| Formula | Space group | System | Functional | Remark | Computed energy band gap [eV] | experimental value |
|---|---|---|---|---|---|---|
| monoclinic VReTe2O12 | P21 | - | HSE | - | 2.94 | - |
| tetragonal Ba4Sb2Te | I-42d | - | r2SCANh | - | 1.79 | - |
| CuZn26O27 | I4/mmm | - | r2SCANh | - | 2.18 | - |
| tetragonal Si2H2S3 | P-421c | - | HSE06+D3 | - | 4.20 | - |
| tetragonal HgScInSnS6 | I41md | - | r2SCAN+rVV10 | - | 1.39 | - |
| orthorhombic lithium neodymium germanide (Li2Nd2Ge3) | Cmcm | - | r²SCAN | 4f levels left out | 0.00 | - |
| monoclinic CuSi2N3 | Cc | - | DD-r2SCANH with spin-orbit coupling | - | 3.26 | - |
| tetragonal Cs2SiAs2 | P42/mcm | - | HSEsol | - | 1.51 | - |
| tetragonal CaSb2O4 | P42/mbc | - | r2SCAN+rVV10 | - | 2.94 | - |
| tetragonal K2Ni(CN)2 | P42/mnm | - | HSE | - | 2.33 | - |
| KLaSe2 | R-3m | - | HSE | - | 2.99 | - |
| Hg2Sb2O7 pyrochlore | - | - | HSE | - | 1.48 | - |
| triclinic TlMg7ScSi7F48 | P1 | - | HSE | - | 6.91 | - |
| triclinic lithium molybdenum selenide (Li2Mo3Se4) | P1 | - | HSE | - | 2.03 | - |
| monoclinic lithium strontium niobium oxide (LiSr2Nb5O10) | P21 | - | r²SCAN | - | 1.40 | - |
| orthorhombic titanium ruthenium germanide (Ti9Ru15Ge8) | Amm2 | - | r²SCAN | - | 0.00 | - |
| LaTa2Ru3 | R3m | - | r²SCAN | - | 0.00 | - |
| Ni2CuAl5 | R-3m | - | r²SCAN | - | 0.00 | - |
| orthorhombic BeGaSiN3 | C222 | - | r²SCAN | - | 3.96 | - |
| tetragonal Sr3AlO4F | I4/mcm | - | HSE | - | 5.92 | - |
| trigonal Cs3FeMo2(SO4)6 | P-3 | - | r2SCAN+U | - | 1.39 | - |
| Bi3O4Cl | P2/c | - | HSE | - | 3.50 | Bi3O4Cl (C2/c): band gap = 3.16 eV (powder, optical absorption edge) |
| monoclinic CsKSr2Mg8Al6Si2N16 | P2/m | - | HSE | - | 3.74 | - |
| triclinic Ba4Sr4Y4Al3SiO17N2F | P1 | - | HSE | - | 4.24 | - |
| orthorhombic scandium aluminum nitride (ScAl3N4) | Cmmm | - | an optimally tuned hybrid | - | 3.25 | - |
| AuGe16F31 | P1 | start: r²SCAN | GW (G0W0@r2SCAN) | - | 4.42 | - |
| tetragonal intermetallic Cu3Hg2Al2 | I4/mmm | - | r²SCAN | - | 0.00 | - |
| rhombohedral Na2Hf8(CN2)5N8 | R-3m | - | HSE | - | 3.57 | - |
| monoclinic W24N47H | C2 | - | r2SCANh | - | 0.67 | - |
| tetragonal Ga27AsN26 | I-4m2 | - | HSE | - | 0.00 | - |
| GeS | P-421m | - | r²SCAN | - | 1.13 | GeS (Pnma): band gap = 1.6 eV |
| rhombohedral copper zinc scandium oxide (CuZnScO3) | R3m | - | HSE | - | 2.93 | - |